Calculated properties

We ran DFT-HSE06 on LuOCl [P4/nmm] and found that its volume is 19 Å^3/atom. When LiCeNi4As4 [Pmma] is calculated with DFT-r2SCAN, the volume is 16 Å^3/atom. When SrZnOS [P63mc] is calculated with r2SCAN+rVV10, the volume is 19 Å^3/atom. We ran r2SCAN+U on LaNiAcO4 [I4mm] and found that its volume is 14 Å^3/atom. We ran DFT-r2SCAN on Sr2La3Sb3As [P63/mcm] and found that its volume is 33 Å^3/atom. When CsTaTe3 [P63/mmc] is calculated with HSEsol, the volume is 36 Å^3/atom. We ran DFT-PBE on MgVO2 [R-3m] and found that its volume is 10 Å^3/atom. When HfFeIr2 [P4/mmm] (spin-restricted) is calculated with DFT-r2SCAN, the volume is 15 Å^3/atom. We ran DFT-HSE06 on LuBiWO6 [P2_1] and found that its volume is 14 Å^3/atom. We ran r2SCAN+U on FrRbV2F6 [Fm-3m] and found that its volume is 16 Å^3/atom. When AgInI2 [I4/mcm] is calculated with r2SCAN+rVV10, the volume is 32 Å^3/atom. We ran DFT-PBE on RbLuSe2 [R-3m] and found that its volume is 30 Å^3/atom. As measured, RbLuSe2 (R-3m) has a volume of 29.06 Å³/atom (153 K, diffraction). We ran DFT-r2SCAN on KMg2AlS4 [I-42m] and found that its volume is 23 Å^3/atom. When VMoC2 [R-3m] is calculated with DFT-PBE, the volume is 10 Å^3/atom. We ran r2SCAN+rVV10 on Cs2Tl5SbF10 [P1] and found that its volume is 22 Å^3/atom. We ran DFT-r2SCAN on Sc3CrC4 [Immm] and found that its volume is 11 Å^3/atom. When NbBeAlH8 [P-42m] is calculated with DFT-r2SCAN, the volume is 9 Å^3/atom. We ran HSEsol on LiCd2AlS4 [P-42m] and found that its volume is 22 Å^3/atom. We ran DFT-r2SCAN on GaAl2BC [P6_3/mmc] and found that its volume is 12 Å^3/atom. We ran DFT-r2SCAN on NaThCoH6 [F-43m] and found that its volume is 9 Å^3/atom. We ran r2SCAN+rVV10 on Sn16ICl8F55 [Pm] and found that its volume is 17 Å^3/atom. When ZnBe2CrN4 [I-4] is calculated with r2SCAN+rVV10, the volume is 9 Å^3/atom. When Tl2BaO4 [Pnma] is calculated with DFT-r2SCAN, the volume is 15 Å^3/atom. We ran DFT-HSE06 on CsSbF6 [F-43m] and found that its volume is 26 Å^3/atom. Experimentally, CsSbF6 (R-3) has a volume of 18.62 Å³/atom (diffraction). When TlLaSe2 [P6_3/mmc] is calculated with r2SCAN+rVV10, the volume is 32 Å^3/atom. When rock-salt YSb [Fm-3m] is calculated with r2SCAN+rVV10, the volume is 30 Å^3/atom. When YSb (Fm-3m) is measured, the volume is 29.28 Å³/atom (diffraction). We ran r2SCAN+U on Pb2FeVO6 [I4mm] and found that its volume is 13 Å^3/atom. We ran DFT-r2SCAN on SrCaCu [Pnma] and found that its volume is 32 Å^3/atom. We ran DFT-PBEsol on PaIr2Ga [P63/mmc] and found that its volume is 18 Å^3/atom. We ran DFT-r2SCAN on spinel ZnRh2O4 and found that its volume is 11 Å^3/atom. Experimentally, ZnRh2O4 (Fd-3m) has a volume of 11.12 Å³/atom (diffraction). When W2Ni3B [P63/mmc] (no spin) is calculated with DFT-r2SCAN, the volume is 11 Å^3/atom. When BaB4O7 [C2] is calculated with DFT-r2SCAN, the volume is 9 Å^3/atom.